First-principles data

| compound | space group | system | theory | result | measured |
|---|---|---|---|---|---|
| Hf3Ru3BiAs2 | P3 | - | MACE-MPA-0 (machine-learned potential) | isotropic shear modulus μ (Hill approximation) 60.12 GPa; Hill Young's modulus E_H 161.7 GPa; elastic tensor component C11 263.0 GPa; elastic tensor component C12 136.5 GPa; elastic tensor component C13 137.9 GPa; elastic tensor component C33 216.1 GPa | - |
| gamma′-TaCo3 | - | -3% biaxial strain in the (111) plane | PBEsol | lattice parameter along the a axis 3.537 Å; theoretical density 13.45 g/cm³; average nearest-neighbor distance 2.461 Å; minimum first-shell coordination distance d_min of Co 2.461 Å; longest Co–neighbour distance in the first coordination sphere 2.541 Å; lattice strain Δd/d_0 of the (111) planes 1.694 % | unstrained TaCo3 (Pm-3m): a = 3.647 Å (295 K); unstrained TaCo3 (α, Cu3Au type, Pm-3m): density 12.25 g/cm³ (X-ray density, metastable phase, X-ray diffraction) |